Calculated properties

With LDA, we obtain for a neutral aluminum-on-gallium antisite defect in Al2 Ga1 In1 O6 (space group R3) (40-atom cell, from the pure elements) (remark: doubtful: it includes the strain energy of another functional's geometry) an energy of formation of -2.90 eV.
Calculations on Al6 Nb1 Ta1(010) (space group C2/m) (9.6 Å film) with PBEsol yield a nearest-neighbor distance averaged over all atoms of 2.688 Å, a slab thickness d between the centres of the outermost atoms of 7.702 Å and a shortest interatomic distance of 2.643 Å.
Calculations on GaInO3 (space group Cm) with PBEsol+D3(BJ) (remark: doubtful: it includes the strain energy of another functional's geometry) yield an E_form of -1.71 eV/atom.
Calculations on O4 Ti1 V1(100) (space group Cmmm) (6.4 Å film) with LDA yield a surface energy γ of 0.58 J/m2.
Calculations on the (100) surface of Ti3TaNi2Al6 (space group P2/m) (20.2 Å film) with PBEsol yield a surface energy γ of 1.81 J/m2.
With PBE0@PBE, we obtain for Ge3 Mg4 N8 Si1 (space group P1) a calculated bandgap energy of 5.41 eV.
Calculations on GeSSe (space group P3m1) with PBE+D3(BJ) (remark: without LO-TO splitting) yield a highest optical phonon frequency at Γ of 355 cm^-1.
With PBEsol, we obtain for the (110) surface of fluorite-type CoSi2 (space group Fm-3m) (7.5 Å film) a nearest-neighbor distance averaged over all atoms of 2.285 Å, a slab thickness d between the centres of the outermost atoms of 5.689 Å and a shortest interatomic distance of 2.281 Å.
Calculations on Cs3 H4 Rb1 (space group Pm-3m) with SevenNet-0+D3(BJ) (machine-learned potential) yield a bulk elastic modulus of 16 GPa.
In experiments on Se (P21/c), the volume is 29.25 Å³/atom (150 K, diffraction). With LDA, we obtain for simple cubic Se a cell volume per atom of 21.1 Å³/atom.
With PBE, we obtain for pyrite-type OsSe2(001) (8.9 Å film) an EA of 4.45 eV.
Calculations on Mg2 O3 Zn1(010) (space group C2/m) (13.6 Å film) with SevenNet-l3i5 (machine-learned potential) yield a surface energy γ of 1.71 J/m2.
Experiment gives Al1 Ga1 O3 (alloy, R-3c) a band gap of 6.45 eV (film, XPS energy-loss onset). Calculations on Al1 Ga1 O3 (space group Pmn2_1) with HSEsol yield a calculated bandgap energy of 4.24 eV.
With PBEsol, we obtain for B20 MnSi(001) (space group P2_13) (6.7 Å film) a WF of 4.38 eV.
With revTPSS, we obtain for a bromine-on-tellurium substitution (site 4 of 4) in Ge4 S1 Sn1 Te4 (space group Cm) (1 in 12) a calculated widest DOS gap near the Fermi level EF of 0.650 eV and a calculated HOMO-LUMO gap of 0.000 eV.
With HSE06@PBE, we obtain for Mg1 S1 Se1 Zn1(11-20) (space group P3m1) (8.1 Å film) an EA of 3.32 eV.
Calculations on the (100) surface of CdZn4SSe4 (space group Imm2) (6.1 Å film) with HSE06@PBE yield an IP of 6.46 eV.
With revPBE+D3(BJ), we obtain for the (110) surface of Na2Te (space group Fm-3m) (15.5 Å film) an EA of 2.41 eV.
With PBEsol, we obtain for As1 Ni2 P1 (space group P-6m2) (remark: without LO-TO splitting) a highest optical phonon frequency at Γ of 315 cm^-1.
Calculations on a titanium-on-antimony substitution (site 1 of 2) in Ge1 Sb2 Se4 (space group R3m) (25% Ti) with LDA yield a total spin moment per cell of 0.999 Bohr magnetons and a maximum local spin moment of 0.857 Bohr magnetons.
Calculations on the (100) surface of RuNiGe2 (space group P21) (9.5 Å film) with PBE yield a near-Fermi-level density of states (DOS, window half-width ≈ 0.2 eV) of 0.561 states/eV per atom.
With rSCAN, we obtain for the (100) surface of InAl2PAs2 (space group Imm2) (8.2 Å film) an EA of 4.11 eV.
With r2SCAN, we obtain for Ge2 Mg1 O6 Zn1 (space group R3) a calculated bandgap energy of 3.66 eV.
Calculations on Pb1 Ta3 (space group Pm-3n) with revTPSS (remark: doubtful) yield a near-Fermi-level density of states (DOS, window half-width ≈ 0.4 eV) of 0.874 states/eV per atom.